Crystal  Space group  Case  Method  Result  lab value
silica  Ibam, no. 72  -2.4% (010) biaxial strain  r²SCAN  lattice constant a 4.733 Å; lattice constant b 10.87 Å; lattice constant c 8.715 Å; density 2.669 g/cm³; mean distance to the nearest neighbour 1.605 Å; shortest distance from Si to its first shell of neighbours 1.601 Å  unstrained SiO2 (crystalline silica): density 2.66 g/cm³
MgSc2Pd3  P4/mmm, no. 123  -  r²SCAN  lattice constant a 3.275 Å; lattice constant c 9.629 Å; density 6.968 g/cm³; mean distance to the nearest neighbour 2.810 Å; shortest distance from Mg to its first shell of neighbours 2.798 Å; longest distance from Mg to its first shell of neighbours 3.275 Å  -
Li2Ta2SeS3  P3m1, no. 156  [1-100] axis strained uniaxially by +0.75%  r²SCAN  lattice constant a 3.401 Å; lattice constant c 13.09 Å; density 7.011 g/cm³; mean distance to the nearest neighbour 2.521 Å; shortest distance from Se to its first shell of neighbours 2.592 Å; longest distance from Se to its first shell of neighbours 2.664 Å  -
Ba2BiNbO6  R-3, no. 148  -2% (0001) biaxial strain  r²SCAN  lattice constant a 5.973 Å; lattice constant c 15.04 Å; density 7.207 g/cm³; mean distance to the nearest neighbour 2.161 Å; shortest distance from O to its first shell of neighbours 1.987 Å; longest distance from O to its first shell of neighbours 1.987 Å  -
HfPt2S6  C2/m, no. 12  -  r2SCAN+rVV10  lattice constant a 11.77 Å; lattice constant b 3.566 Å; lattice constant c 9.873 Å; density 6.820 g/cm³; mean distance to the nearest neighbour 2.408 Å; β of the conventional cell 116.6 °  -
SrCr2C2  I4/mmm  +0.5% biaxial strain in the (001) plane  r²SCAN  lattice constant a 3.695 Å; lattice constant c 10.73 Å; density 4.889 g/cm³; mean distance to the nearest neighbour 2.249 Å; shortest distance from Sr to its first shell of neighbours 3.237 Å; longest distance from Sr to its first shell of neighbours 3.695 Å  -
BiSAt  P21/m  +3% uniaxial strain along [100]  r2SCAN+D3(BJ)  lattice constant a 7.300 Å; lattice constant b 4.196 Å; lattice constant c 7.305 Å; density 6.746 g/cm³; mean distance to the nearest neighbour 2.880 Å; shortest distance from At to its first shell of neighbours 3.311 Å  -
KTaAs2  I-42d  +1.6% biaxial strain in the (001) plane  HSE06  lattice constant a 7.236 Å; lattice constant c 10.50 Å; density 4.467 g/cm³; mean distance to the nearest neighbour 2.696 Å; shortest distance from K to its first shell of neighbours 3.449 Å; longest distance from K to its first shell of neighbours 3.449 Å  -
GaAlPSb  Pmm2  +3% biaxial strain in the (010) plane  r²SCAN  lattice constant a 4.045 Å; lattice constant b 4.228 Å; lattice constant c 5.995 Å; density 4.040 g/cm³; mean distance to the nearest neighbour 2.497 Å; shortest distance from Al to its first shell of neighbours 2.433 Å  -
nitrogen  P63/mmc, no. 194  [11-20] axis strained uniaxially by +1.5%  HSE06+D3  lattice constant a 3.670 Å; density 1.067 g/cm³; mean distance to the nearest neighbour 1.102 Å; shortest distance from N to its first shell of neighbours 1.102 Å; longest distance from N to its first shell of neighbours 1.102 Å; mean transverse strain -0.414 %  unstrained N (β, hexagonal, P63/mmc): a = 4.039, c = 6.67 Å (35 K); unstrained N2 (β, hcp, P63/mmc): density 0.982 g/cm³ (45 K, X-ray diffraction)
SrGa4S7  C2/c  -  HSE06  lattice constant a 16.57 Å; lattice constant b 10.92 Å; lattice constant c 6.841 Å; density 3.302 g/cm³; mean distance to the nearest neighbour 2.314 Å; β of the conventional cell 106.2 °  -
KICl  Cm, no. 8  -  PBEsol  lattice constant a 22.94 Å; lattice constant b 4.524 Å; lattice constant c 4.563 Å; density 2.827 g/cm³; mean distance to the nearest neighbour 2.906 Å; β of the conventional cell 91.41 °  -
Sc2NiAs  Amm2, no. 38  -  r²SCAN  lattice constant a 3.836 Å; lattice constant b 3.705 Å; lattice constant c 9.938 Å; density 5.256 g/cm³; mean distance to the nearest neighbour 2.596 Å  -
Nb3Se2Te4  P3m1, no. 156  pressure: 4 GPa  r2SCAN+rVV10  lattice constant a 3.534 Å; lattice constant c 19.99 Å; density 7.272 g/cm³; mean distance to the nearest neighbour 2.707 Å; shortest distance from Te to its first shell of neighbours 2.754 Å; longest distance from Te to its first shell of neighbours 2.769 Å  -
Ba2Cu3S5  Cmmm, no. 65  +2% (001) biaxial strain  PBEsol  lattice constant a 4.674 Å; lattice constant b 23.87 Å; lattice constant c 4.241 Å; density 4.391 g/cm³; mean distance to the nearest neighbour 2.431 Å; shortest distance from S to its first shell of neighbours 2.215 Å  -
LuCuSi  P63/mmc  -  r²SCAN  lattice constant a 4.064 Å; lattice constant c 7.282 Å; density 8.501 g/cm³; mean distance to the nearest neighbour 2.554 Å  a = 4.13, c = 7.04 Å (diffraction)
α-platinum dioxide  P63mc, no. 186  +1% (0001) biaxial strain  r2SCAN+D3(BJ)  lattice constant a 3.160 Å; lattice constant c 8.207 Å; density 10.63 g/cm³; mean distance to the nearest neighbour 2.041 Å; shortest distance from Pt to its first shell of neighbours 2.041 Å; longest distance from Pt to its first shell of neighbours 2.042 Å  unstrained PtO2 (CdI2-type II, doubled c, P63mc): a = 3.1, c = 8.32 Å (X-ray powder diffraction); unstrained PtO2 (phase not stated): density 10200 kg/m³ (298 K)
ordered Sn0.5Ge0.5  Pmma, no. 51  pressure: 4 GPa  r²SCAN  lattice constant a 4.212 Å; lattice constant b 4.249 Å; lattice constant c 6.045 Å; density 5.873 g/cm³; mean distance to the nearest neighbour 2.541 Å; shortest distance from Sn to its first shell of neighbours 2.598 Å  -
LaEr2In  P4/mmm  -  PBEsol  lattice constant a 3.582 Å; density 8.181 g/cm³; mean distance to the nearest neighbour 3.325 Å  -
cotunnite-type PbBr2  Pnma  at 2 GPa  r²SCAN  lattice constant a 7.893 Å; lattice constant b 4.700 Å; lattice constant c 9.456 Å; density 6.950 g/cm³; mean distance to the nearest neighbour 2.996 Å; shortest distance from Pb to its first shell of neighbours 2.985 Å  PbBr2 (Pnma): a = 8.059, b = 4.732, c = 9.54 Å (diffraction, on the paper's own axes); PbBr2 (Pnma) at ambient pressure: density 6.67 g/cm³
Al5P2AsN2  I-4m2, no. 119  -  r²SCAN  lattice constant a 3.630 Å; lattice constant c 24.38 Å; density 3.099 g/cm³; mean distance to the nearest neighbour 2.161 Å; shortest distance from Al to its first shell of neighbours 1.973 Å; longest distance from Al to its first shell of neighbours 2.378 Å  -
MgCd3S3Se  P3m1, no. 156  +1.2% (0001) biaxial strain  r²SCAN  lattice constant a 4.221 Å; lattice constant c 13.43 Å; density 4.302 g/cm³; mean distance to the nearest neighbour 2.551 Å; shortest distance from S to its first shell of neighbours 2.518 Å; longest distance from S to its first shell of neighbours 2.561 Å  -
MnZn2CoSe4  P-42m, no. 111  [001] axis strained uniaxially by +0.75%  HSE06  lattice constant a 5.788 Å; lattice constant c 5.827 Å; density 4.769 g/cm³; mean distance to the nearest neighbour 2.522 Å; shortest distance from Se to its first shell of neighbours 2.515 Å; longest distance from Se to its first shell of neighbours 2.545 Å  -
Mg2HgZn2Se5  R3m, no. 160  [11-20] axis strained uniaxially by +2%  HSE06  lattice constant a 4.157 Å; lattice constant c 51.06 Å; density 4.981 g/cm³; mean distance to the nearest neighbour 2.530 Å; shortest distance from Se to its first shell of neighbours 2.468 Å; longest distance from Se to its first shell of neighbours 2.648 Å  -